PET-OMat-S (machine-learned potential) predicts that MgCdZn2O4 [Pm] has a volume of 13 Å³ per atom.

B3LYP predicts that ZrS2 [P-3m1] has a calculated band gap of 1.8 eV. As measured, it has a band gap of 1.68 eV (1T octahedral layered).